Computed values

Within r2SCANh, strontium thioaluminate (space group Fddd, orthorhombic) is found to have a calculated band gap of 4.78 eV.
Si2Se (space group Ama2, orthorhombic) was studied in DD-RSH-CAM with spin-orbit coupling, where its calculated band gap equals 0.82 eV.
Ca2TeI2 (space group R-3m, rhombohedral) was studied in HSE06+D3, where its calculated band gap equals 3.32 eV.
Within DFT-HSE06, BeCsSbSe3 (space group P2_1/c, monoclinic) is found to have a calculated band gap of 2.85 eV.
Experiment gives MgGeO3 (Pbca) an optical gap of 5.68 eV (polycrystal, 295 K, diffuse reflectance). Within DD-r2SCANH with spin-orbit coupling, magnesium metagermanate ilmenite is found to have a calculated band gap of 7.60 eV.
AgHg2BS4 (space group Pmn21) was studied in DFT-HSE06, where its calculated band gap equals 1.64 eV.
ScDyS3 (space group Pnma, orthorhombic) was studied in DFT-HSE06 (remark: 4f levels left out), where its calculated band gap equals 2.73 eV.
When PbBiO2I (alloy, I4/mmm) is measured, the band gap is 2.34 eV (optical absorption). Within DFT-HSE06, lead bismuth oxyiodide (space group I4mm, tetragonal) is found to have a calculated band gap of 2.58 eV.
TaTiSbO6 (space group P-1, triclinic) was studied in r2SCANh, where its calculated band gap equals 3.51 eV.
MoTiN2 (space group P6_3/mmc, hexagonal) was studied in r2SCANh, where its calculated band gap equals 0.00 eV.
Measurements on CaIn2O4 (Pnma) find a band gap of 3.2 eV (powder, approximate, RuO2-loaded photocatalyst). Within DD-r2SCANH with spin-orbit coupling, calcium indate (space group Pnma, orthorhombic) is found to have a calculated band gap of 4.57 eV.
HfGe2O6 (space group P4_2/mnm, tetragonal) was studied in DFT-HSE06, where its calculated band gap equals 4.46 eV.
BaTeO4 (space group P21/c) was studied in DFT-r2SCAN, where its calculated band gap equals 3.13 eV.
CdBa2S3 (space group Pnma, orthorhombic) was studied in DFT-HSE06, where its calculated band gap equals 3.16 eV.
Experiment gives Ca3WO6 (P21/c) a band gap of 3.6 eV (powder, diffuse reflectance). Within r2SCAN+rVV10, tricalcium tungstate (space group P2_1/c, monoclinic) is found to have a calculated band gap of 3.63 eV.
As measured, PbWO4 (P21/c) has an optical gap of 3.75 eV (6 K, exciton band from reflectance with Kramers-Kronig analysis). raspite-type lead tungstate was studied in DD-RSH-CAM with spin-orbit coupling, where its calculated band gap equals 4.58 eV.
Ho3Ni6In2 (space group Im-3m) was studied in DFT-r2SCAN (remark: 4f levels left out), where its calculated band gap equals 0.00 eV.
Sn3BaS4 (space group Pm, monoclinic) was studied in r2SCAN+rVV10, where its calculated band gap equals 1.02 eV.
When Mg2Si (Fm-3m) is measured, the band gap is 0.77 eV (cubic). Within GW (G0W0@r2SCAN), magnesium silicide (space group Fm-3m, cubic) (start: r²SCAN) is found to have a calculated band gap of 0.77 eV.
As measured, Fe4LaSb12 (Im-3) has a band gap of 0 eV (a metal, no gap). Fe4LaSb12 (space group Im-3, cubic) was studied in DFT-r2SCAN, where its calculated band gap equals 0.00 eV.
ZnCu2GeTe4 (space group I-42m, tetragonal) was studied in DFT-HSE06, where its calculated band gap equals 0.38 eV.
In experiments on Ga2Se3 (phase not stated), the band gap is 1.9 eV. Within r2SCANh, Ga2Se3 (space group I41md) is found to have a calculated band gap of 2.87 eV.
Within DFT-r2SCAN, CuMg4La (space group P-62m, hexagonal) is found to have a calculated band gap of 0.00 eV.
GaZn2AgTe4 (space group Cm, monoclinic) was studied in G0W0 with spin-orbit coupling, where its calculated band gap equals 0.54 eV.
Nb4CsO5F (space group P4/mmm, tetragonal) was studied in DFT-r2SCAN, where its calculated band gap equals 0.00 eV.
AgIn3As2Te2 (space group P-4m2) was studied in DFT-HSE06, where its calculated band gap equals 0.42 eV.
Within DFT-HSE06, BeZnGe2N4 (space group I-4, tetragonal) is found to have a calculated band gap of 3.86 eV.
Within DFT-HSE06, Dy2GeBr2 (space group P-3m1, trigonal) (remark: 4f levels left out) is found to have a calculated band gap of 0.42 eV.
AuGeTe (space group P2_13, cubic) was studied in DFT-r2SCAN, where its calculated band gap equals 0.00 eV.
Within DFT-HSE06, HgZn3Te4 (space group I-42m) is found to have a calculated band gap of 1.55 eV.
Zn3CaO4 (space group Cm, monoclinic) was studied in G0W0 with spin-orbit coupling, where its calculated band gap equals 3.40 eV.
Within DFT-HSE06, Sc2SeS2 (space group C2/m, monoclinic) is found to have a calculated band gap of 1.56 eV.